Cd₄S₂SeTe [Pmm2]; rev-vdW-DF2; E_f -0.36 eV/atom
orthorhombic germanium(II) sulfide [Pnma]; optB88-vdW; E_f -0.49 eV/atom [measured: formation enthalpy -69 kJ/mol, or -0.358 eV/atom (298 K)]
SrZn2Ga2 [P4/nmm]; PW91; E_f -0.36 eV/atom
Li₆CSe [P6̄m2]; PBE; E_f -0.26 eV/atom
titania [P6₂22]; SevenNet-l3i5 (machine-learned potential); E_f -3.01 eV/atom [measured: TiO2 (phase not stated): formation enthalpy -938.7 kJ/mol (298 K)]
Al₃P₂As [Pmm2]; r2SCAN; E_f -0.71 eV/atom
Pb₃SnSe₂Te₂ [C2/m]; LAK (remark: doubtful: it includes the strain energy of another functional's geometry); E_f -0.44 eV/atom
IrMo₂ [Fm3̄m]; PBE (remark: doubtful: it includes the strain energy of another functional's geometry); E_f 0.57 eV/atom
CsCl-type MgPd [Pm3̄m]; r²SCAN+SOC (remark: doubtful: it includes the strain energy of another functional's geometry); E_f -0.73 eV/atom
AlB₅P₆ [Amm2]; PBE+D3(BJ); E_f 0.15 eV/atom
3R-MoS2 [R3m]; PET-OMAD-S (machine-learned potential) (remark: doubtful: it includes the strain energy of another functional's geometry); E_f -0.98 eV/atom [measured: MoS2 (P63/mmc): formation enthalpy -276.1 kJ/mol (single crystal, 298 K)]
HfZrCa₂O₆ [P4/mmm]; SevenNet-l3i5 (machine-learned potential); E_f -3.15 eV/atom
Sn₂CdMgO₆ [R3]; r2SCAN (remark: doubtful: it includes the strain energy of another functional's geometry); E_f -2.00 eV/atom
In₅Sb₄Bi [I4̄m2]; LDA; E_f -0.07 eV/atom
AgIrCo₂ [Pmm2]; r2SCAN (remark: doubtful: it includes the strain energy of another functional's geometry); E_f 0.33 eV/atom
HfVNb2Si8 [Imm2]; PBE (remark: doubtful: it includes the strain energy of another functional's geometry); E_f -0.39 eV/atom
Ti2SiCN2 [P3m1]; PET-OMat-S (machine-learned potential); E_f -0.96 eV/atom
InGaN₂ [P4/nmm]; PET-OMAD-S (machine-learned potential); E_f 0.05 eV/atom
RhAgCuAl [F-43m]; PBEsol; E_f -0.23 eV/atom
Zn₅La [P6/mmm]; PBEsol; E_f -0.31 eV/atom [measured: formation enthalpy -188 kJ/mol, or -0.325 eV per atom (give or take 0.039, at 298 K, by solution calorimetry in tin)]
jacutingaite HgPt₂Se₃; PET-OMat-S (machine-learned potential); E_f -0.36 eV/atom
Al4C2Ge [R3m]; PET-MAD-S 1.6 (machine-learned potential); E_f 0.08 eV/atom
WSi₂C₃ [P3m1]; PBEsol; E_f 0.06 eV/atom
V4C3Si [P63/mmc]; PBE (remark: doubtful: it includes the strain energy of another functional's geometry); E_f -0.56 eV/atom
Sn₂MgSr₂O₇ [P4̄2₁m]; PBEsol; E_f -2.23 eV/atom
NiCu₅Ti₄ [P4/mmm]; MACE-MPA-0 (machine-learned potential); E_f -0.04 eV/atom
MnLaBaO₄ [Aem2]; PBE+U; E_f -2.99 eV/atom
CdCs₄AsP [R3m]; r2SCAN; E_f -0.52 eV/atom
SnSi₅C₄Ge₂ [P3m1]; PBE; E_f 0.34 eV/atom
In3PAsSb [P3m1]; MS2 (remark: doubtful: it includes the strain energy of another functional's geometry); E_f -0.16 eV/atom
PdCo [P6̄m2]; SevenNet-0 (machine-learned potential); E_f 0.09 eV/atom
Co₁₁La₂Sm [Immm]; PBE; E_f 0.02 eV/atom